First-principles data

## orthorhombic Nb₂GaLiO₆ (space group Pmm2), P = 8 GPa
GGA-PBEsol results
electronic density of states near the Fermi level (within about 0.2 eV): 0.367 states/eV per atom

## tetragonal AlGa₂As₂Sb (space group I4̄m2), +1% biaxial strain in (001), no Poisson relaxation
HSE results
calculated minimum direct band gap: 0.845 eV

## orthorhombic Al₂Ga₃P₂As₃ (space group Imm2)
mBJ results
calculated bandgap: 2.18 eV

## cubic EuTe (europium monotelluride) (space group Fm3̄m)
DFT-LDA results
average electron speed at the Fermi level: 1.591 10⁵ m/s
largest atomic spin magnetic moment: 6.765 Bohr magnetons
lab value: ordered moment = 6.94 μB (NaCl type, for Eu, extrapolated to 0 K)

## trigonal AlGa₃In₂Sb₆ (space group P3m1)
SevenNet-0+D3(BJ) (machine-learned potential) results
compression modulus: 45 GPa

## trigonal Mo₃ZrN₄ (space group P3̄m1), P3m1 configuration, 12% heteroatomic pairs
PET-MAD-S 1.6 (machine-learned potential) results
energy relative to the P3̄m1 ordering: 0.575 meV atom⁻¹

## trigonal PtSnSe₄ (space group P3̄m1)
PBE+D3(BJ) results
formation energy per atom: -0.37 eV atom⁻¹

## rhombohedral ordered Mg₀.₅Hg₀.₅S (space group R3m)
PET-OMAD-S (machine-learned potential) results
lowest optical phonon frequency at Γ (imaginary shown as negative): 42.55 cm⁻¹

## monoclinic ordered Ge₀.₂₅Si₀.₇₅O₂ (space group C2), -2.25% biaxial strain in (001), no Poisson relaxation
GGA-PBEsol results
calculated bandgap: 4.80 eV

## CdCl₂ (cadmium dichloride), two-dimensional crystal, +1% in-plane biaxial strain
r²SCAN results
strain energy per atom: 0.427 meV atom⁻¹
mean in-plane 2D stress (positive = tensile): 0.415 N/m

## zinc blende indium monoantimonide
GGA-PBEsol results
Voigt–Reuss–Hill shear modulus: 20.67 GPa
Hill-averaged Young's modulus: 53.39 GPa
C11: 61.04 GPa
C12: 33.41 GPa
C44: 27.09 GPa
VRH Poisson's ratio: 0.291
lab value: shear modulus = 22.1 GPa (isotropic average of measured elastic constants), Young's modulus = 61.9 GPa (zincblende, isotropic polycrystal average), C11 = 69.18 GPa (sphalerite, single crystal, extrapolated to 0 K), C12 = 36.7 GPa (zincblende, 298 K), C44 = 30.2 GPa (ZnS type, single crystal, adiabatic), Poisson's ratio = 0.298 (isotropic average of measured elastic constants)

## KYSn2O6 (space group Amm2), at 5 GPa
DFT-LDA results
calculated bandgap: 1.76 eV

## orthorhombic Ti₂YKO₆ (space group Amm2)
GGA-PBE results
remark: doubtful: it includes the strain energy of another functional's geometry
formation energy per atom: -2.97 eV atom⁻¹

## MoSe₂ (molybdenum(IV) selenide), two-dimensional crystal, constrained to the MoS₂ lattice
GGA-PBE results
ionization energy: 5.18 eV

## hexagonal TaP (tantalum monophosphide) (space group P6̄2m)
DFT-LDA results
compression modulus: 177 GPa
lab value: TaP (I41md): bulk modulus = 225 GPa (synchrotron XRD in a diamond anvil cell)

## orthorhombic Mg₅SSe₂Te₂ (space group Imm2)
r²SCAN results
ρ_calc: 3.342 g/cm3
nearest-neighbor distance averaged over all atoms: 2.597 Å
a: 4.324 Å
length of lattice vector b: 4.326 Å
unit cell dimension c: 30.10 Å
average of the 4 shortest interatomic distances from the Mg site: 2.639 Å

## trigonal Se (elemental selenium) (space group P3₁21), +1.5% isotropic strain within the (0001) plane
r2SCAN+rVV10 results
electron effective mass m*: 0.23 m₀

## HfSn3O8 (space group P2/m)
GGA-PBE results
electron effective mass m*: 0.24 m₀

## TaNbO5 (space group Pmn21), +0.75% biaxial strain in the (010) plane
GGA-PBEsol results
distance from Nb to its farthest first-shell neighbor: 2.240 Å
lattice strain Δd/d_0 of the (010) planes: -0.383 %

## tetragonal Ni₄PtFe₃ (space group P4/mmm)
MACE-MPA-0 (machine-learned potential) results
remark: without LO-TO splitting
highest-frequency Γ mode without LO–TO splitting: 250 cm⁻¹

## hexagonal WS₂ (tungsten(IV) sulfide) (space group P6₃/mmc), +3.6% isotropic strain within the (0001) plane
GGA-PBE results
harmonic average of the effective mass of holes over crystal directions: 0.530 m₀
lab value: WS2 (single layer, P63/mmc): hole mass = 0.4 m_e (monolayer, film, 110 K, ARPES)

## trigonal ordered PbGe₂.₅Si₂.₅ (space group P3m1)
r²SCAN results
V/N: 24.2 Å^3/atom

## tetragonal NbBiBa₂O₆ (space group P4/mmm)
AM05 results
remark: doubtful: it includes the strain energy of another functional's geometry
formation energy per atom: -2.29 eV atom⁻¹

## monoclinic V₂WHfO₈ (space group P2)
rVV10 results
remark: doubtful: it includes the strain energy of another functional's geometry
formation energy per atom: -2.68 eV atom⁻¹

## triclinic BiSbAs₂O₁₀ (space group P1̄), -2% isotropic strain within the (100) plane
GGA-PBE results
electron effective mass m*: 0.62 m₀

## Hf4Zr2CP5 (space group Cm)
GGA-PBEsol results
formation energy per atom: -1.27 eV atom⁻¹

## rhombohedral TiSiC₂ (space group R3m), +1% isotropic strain within the (0001) plane
GGA-PBEsol results
a: 3.201 Å
unit cell dimension c: 15.90 Å
ρ_calc: 3.529 g/cm3
nearest-neighbor distance averaged over all atoms: 1.934 Å
minimum first-shell coordination distance d_min of Ti: 2.000 Å
distance from Ti to its farthest first-shell neighbor: 2.064 Å

## rhombohedral AlCu₂Ir (space group R3m), P = 2.5 GPa
r²SCAN results
electronic density of states near the Fermi level (within about 0.2 eV): 0.423 states/eV per atom

## 8H-SiC (space group P63mc), -1.5% uniaxial strain along [11-20]
optB88-vdW results
harmonic average of the effective mass of holes over crystal directions: 0.694 m₀
lab value: SiC (6H, P63mc): hole mass = 1 m_e (p-type, Hall measurements)

## tetragonal CuAlO₂ (copper aluminum dioxide) (space group P4mm)
GGA-PBE results
remark: without LO-TO splitting
highest-frequency Γ mode without LO–TO splitting: 803 cm⁻¹
lab value: CuAlO2 (rhombohedral delafossite, R-3m): highest zone-centre phonon = 767.2 cm⁻¹ (Raman spectroscopy)

## monoclinic Sn₂Ge₃SiN₈ (space group C2/m)
GGA-PBEsol results
harmonic average of the effective mass of holes over crystal directions: 0.711 m₀

## cubic AlNb₆As (space group Pm3̄)
optB88-vdW results
electronic density of states near the Fermi level (within about 0.2 eV): 1.166 states/eV per atom